Simulation summary

Q: What does MACE-MPA-0 (machine-learned potential) give for Cs3InP2 (space group No. 72)?
A: The lowest optical phonon at the zone centre (negative if imaginary) is 29.29 cm⁻¹.

Task: estimate the PET-MAD-S 1.6 (machine-learned potential) result for ordered CaS0.5Se0.5 (space group No. 166) ([0001] axis strained uniaxially by +1.5%).
Answer: volume 24.9 Å³ per atom

Q: What does DD-RSH-CAM+SOC give for CdLiO2Rb (space group No. 156)?
A: The calculated band gap is 4.12 eV.

Task: estimate the HSE06+D3(BJ) result for 3R-WS2 (space group R3m) (+1.2% uniaxial strain along [11-20]).
Answer: calculated smallest direct gap 2.290 eV
In the lab, unstrained WS2 (3R, R3m) shows a smallest direct gap of 2.06 eV (77 K, A exciton transition energy, exciton binding not added).

Task: estimate the DFT-LDA result for CoPd5 (space group No. 189) ((10-10) biaxial strain, ε = +1.5%).
Answer: density of states within about 0.2 eV of the Fermi level 1.491 states/eV per atom, spin polarisation near the Fermi level -66.29 % and largest spin moment on one atom 2.112 μB

Q: What does DFT (r2SCAN) give for ordered Mg0.5Cd0.5GeP1.5As0.5 (space group No. 1)?
A: The hole mass (harmonic mean over directions) is 0.250 m_e, the highest zone-centre vibration of the computed cell is 378.9 cm⁻¹ and the energy of mixing from Cd2Ge2P3As and Mg2Ge2P3As in the C2 structure is -1.746 meV/atom.

Task: estimate the PET-OMat-S (machine-learned potential) result for PPdY (space group No. 194) (+3% equibiaxial strain in (0001), other strain components zero).
Answer: lowest optical phonon at the zone centre (negative if imaginary) 46.44 cm⁻¹

Task: estimate the rSCAN result for C3Mo4NTi4 (space group No. 107).
Answer: density of states within about 0.4 eV of the Fermi level 0.347 states/eV per atom

Task: estimate the GFN1-xTB (tight binding) result for Nb2S (space group No. 129) (+3% axial strain along [110] at fixed cross-section) (remark: doubtful: it relaxed to a cell whose proportions differ from the given one's by over 8%; without LO-TO splitting).
Answer: highest zone-center phonon 240 cm⁻¹

Task: estimate the DFT (r2SCAN) result for Al6Cu2Nb3Ti (space group No. 160).
Answer: density of states within about 0.4 eV of the Fermi level 0.453 states/eV per atom, highest zone-centre vibration of the computed cell 544.8 cm⁻¹ and energy of mixing from Nb2CuAl3 and Ti2CuAl3 in the R-3m structure 7.494 meV/atom

Task: estimate the SevenNet-l3i5+D3(BJ) (machine-learned potential) result for B2Ba2CaS6 (space group No. 12).
Answer: bulk modulus 43 GPa

Task: estimate the PBEsol on HSE06 bands+SOC result for Al3As2P (space group No. 156) ((0001) biaxial strain, ε = +2.4%).
Answer: electron mobility at 300 K (mean over directions) 390.9 cm²/(V s), electron mobility at 300 K (in the strained plane, on average) 439.9 cm²/(V s), electron mobility at 300 K (normal to the strained plane) 292.8 cm²/(V s), hole mobility at 300 K (mean over directions) 281.5 cm²/(V s), hole mobility at 300 K (in the strained plane, on average) 132.3 cm²/(V s) and hole mobility at 300 K (normal to the strained plane) 579.8 cm²/(V s)

Task: estimate the r²SCAN-L result for L12 TiPt3 (space group Pm-3m).
Answer: volume 15.4 Å³ per atom
In the lab, it shows a volume of 14.80 Å³/atom (diffraction).

Task: estimate the DFT (PBEsol) result for NaLiNb2S4 (space group P-3m1).
Answer: elastic constant C13 40.83 GPa, elastic constant C33 141.8 GPa, elastic constant C44 48.51 GPa, Poisson's ratio (Hill average) 0.228, longitudinal speed of sound in a polycrystal 6.132 km/s and transverse speed of sound in a polycrystal 3.641 km/s

Q: What does r²SCAN+rVV10 give for CaRe2O8 (space group P-3m1)?
A: The formation energy is -2.16 eV per atom.

Task: estimate the HSE06+D3 result for CH4 (space group No. 217) (at 0.5 gigapascals) (remark: doubtful: two programs disagree under rVV10).
Answer: lowest optical phonon at the zone centre (negative if imaginary) 176.0 cm⁻¹

Q: What does DFT (r2SCAN) give for SeV (space group No. 194) ([0001] axis strained uniaxially by -1%) (remark: not the ground state)?
A: The lattice constant a is 3.799 Å, the lattice constant c is 6.137 Å, the density is 5.626 g/cm³, the mean distance to the nearest neighbour is 2.677 Å, the shortest distance from Se to its first shell of neighbours is 2.677 Å and the longest distance from Se to its first shell of neighbours is 2.677 Å.
In experiments on unstrained SeV (NiAs type, P63/mmc), a = 3.59 Å.

Task: estimate the HSEsol result for ZrNbTa2Ge2 (space group P4mm).
Answer: volume 17.4 Å³ per atom

Task: estimate the EV93 result for Ag3As11 (space group No. 8) ((001) biaxial strain, ε = -2%).
Answer: calculated smallest direct gap 0.751 eV

Q: What does DFT-LDA give for half-Heusler BiCoZr?
A: The calculated smallest direct gap is 1.732 eV.

Task: estimate the DFT (r2SCAN) result for Ba2Ga3Si (space group No. 191) ((11-20) biaxial strain, ε = -2%).
Answer: density of states within about 0.4 eV of the Fermi level 0.434 states/eV per atom, energy relative to the unstrained cell 7.907 meV/atom and mean in-plane stress, positive in tension -2.327 GPa

Q: What does PBEsol on HSE06 bands+SOC give for Al3NPAs (space group Imm2) (-2% biaxial strain in the (001) plane)?
A: The electron mobility at 300 K (mean over directions) is 1059 cm²/(V s), the electron mobility at 300 K (in the strained plane, on average) is 890.3 cm²/(V s), the hole mobility at 300 K (mean over directions) is 40.24 cm²/(V s), the hole mobility at 300 K (in the strained plane, on average) is 59.37 cm²/(V s) and the hole mobility at 300 K (normal to the strained plane) is 1.989 cm²/(V s).

Task: estimate the MACE-MPA-0 (machine-learned potential) result for Cs2KMoI6 (space group Fm-3m) (remark: without LO-TO splitting).
Answer: highest zone-center phonon 178 cm⁻¹

Task: estimate the DFT (r2SCAN) result for rocksalt CHf (remark: without LO-TO splitting).
Answer: highest zone-center phonon 422 cm⁻¹

Q: What does MS1 give for ordered PbZr0.5Ti0.5O3 (space group No. 8)?
A: The hole mass (harmonic mean over directions) is 0.574 m_e.

Task: estimate the DFT-LDA result for KScTe2 (space group No. 164).
Answer: lowest optical phonon at the zone centre (negative if imaginary) 94.02 cm⁻¹

Task: estimate the HSE12s result for Mo4Rh (space group No. 166).
Answer: density of states within about 0.2 eV of the Fermi level 0.849 states/eV per atom

Task: estimate the HSEsol result for Al2BiSbTe4 (space group P2/m) (at 3 GPa).
Answer: calculated band gap 0.00 eV

Q: What does BEEF-vdW give for ordered RbBr0.75I0.25 (space group No. 65)?
A: The formation energy is -1.91 eV per atom.

Q: What does DFT (r2SCAN) give for SrLa2ZrO6 (space group R3)?
A: The calculated band gap is 4.71 eV.

Task: estimate the DFT (PBEsol) result for CuHfInSe3 (space group No. 63).
Answer: lattice constant a 3.754 Å, lattice constant b 14.14 Å, lattice constant c 9.920 Å, density 7.489 g/cm³ and mean distance to the nearest neighbour 2.576 Å

Task: estimate the hybrid DFT (HSE06) result for SrLaAg2Sb2 (space group P-3m1) (on the lattice of SrLaPd2Sb2) (remark: without LO-TO splitting).
Answer: highest zone-center phonon 203 cm⁻¹